Simulation summary

SnSi4Ge5 (space group I-4m2, #119), +1% strain applied along the [001] axis; GGA-PBE; volume: 24 Å³/atom
Cu; r²SCAN; volume: 11 Å³/atom [measured: volume = 11.81 Å³/atom (diffraction)]
InTe-II, at a pressure of 3 GPa; PBE+D3(BJ); volume: 28 Å³/atom [measured: InTe (Fm-3m) at ambient pressure: volume = 29.22 Å³/atom (diffraction)]
SnTi2Sr3O9 (space group P4/mmm, #123), -2.4% strain applied along the [100] axis; rigid-ion Morse (force field); volume: 12 Å³/atom
Sn3SiO8 (space group R-3, #148), +0.5% (0001) biaxial strain; GGA-PBEsol; volume: 10 Å³/atom
InAlN2 (space group R-3m); PW91; volume: 11 Å³/atom
Zr3HfO8 (space group Pmm2, #25), +2.4% (100) biaxial strain; GGA-PBEsol; volume: 11 Å³/atom
PdIrMn2 (space group C2/m, #12), -1% (001) biaxial strain; GGA-PBEsol; volume: 13 Å³/atom
Ga3Sc2AlN6 (space group P3m1, #156), -1% strain applied along the [0001] axis; GGA-PBEsol; volume: 10 Å³/atom
NbTaO5 (space group Pmn2_1, #31), +1.6% (001) biaxial strain; GGA-PBE; volume: 14 Å³/atom
PbSrSn2O6 (space group P4/mmm); GGA-PBE; volume: 14 Å³/atom
fcc Sb (space group Fm-3m); r²SCAN; volume: 27 Å³/atom [measured: volume = 24.49 Å³/atom (diffraction)]
CdAl2SnO6 (space group P-3m1); r²SCAN+D3(BJ); volume: 12 Å³/atom
GeBi2Se2Te2 (space group Imm2, #44); MACE-MPA-0 (machine-learned potential); volume: 32 Å³/atom
GaInO3 (space group R32, #155); SevenNet-l3i5 (machine-learned potential); volume: 12 Å³/atom [measured: GaInO3 (P63/mmc): volume = 11.42 Å³/atom (diffraction)]
In3Ga2P2As3 (space group R3m); r²SCAN+rVV10; volume: 25 Å³/atom
Ga3InSe3S (space group P3m1, #156); r²SCAN+D3(BJ); volume: 25 Å³/atom
rock-salt InAs; GGA-PBEsol; volume: 23 Å³/atom [measured: InAs (F-43m): volume = 27.79 Å³/atom (diffraction)]
ZrNbSi2O8 (space group I-4m2, #119); SevenNet-l3i5 (machine-learned potential); volume: 11 Å³/atom
CsTe2Se6 (space group R-3m, #166); MACE-MPA-0 (machine-learned potential); volume: 36 Å³/atom
AlFe3O6 (space group R3, #146), -1.6% strain applied along the [0001] axis; SevenNet-l3i5 (machine-learned potential); volume: 10 Å³/atom
Ni2PdPtGe4 (space group Pm, #6); MACE-MPA-0 (machine-learned potential); volume: 15 Å³/atom
GaN; r²SCAN; volume: 11 Å³/atom [measured: volume = 11.52 Å³/atom (diffraction)]
In5P4As (space group R3m, #160), +3% (0001) biaxial strain; PBE+D3; volume: 28 Å³/atom
Heusler MnNi2Ge (space group Fm-3m), at 7.5 GPa; GGA-PBEsol; volume: 11 Å³/atom
Hf2P3I3 (space group Pm, #6); PBE+D3(BJ); volume: 25 Å³/atom
Ba2TiSnO6 (space group P4/mmm), +3% uniaxial strain along [100]; PET-OMAD-S+D3(BJ) (machine-learned potential); volume: 13 Å³/atom
half-Heusler CoTiSb, +1.2% strain applied along the [110] axis; optB88-vdW; volume: 17 Å³/atom
As2SbTe2S (space group P-3m1, #164); LDA; volume: 24 Å³/atom
AlB3N4 (space group R3m, #160); GGA-PBE; volume: 7 Å³/atom
Co6MgGe6 (space group P6/mmm, #191), +3% (0001) biaxial strain; r²SCAN; volume: 13 Å³/atom [measured: unstrained Co6MgGe6 (P6/mmm): volume = 13.27 Å³/atom (diffraction)]
HgPb4SeTe4 (space group R3m, #160); revTPSS; volume: 32 Å³/atom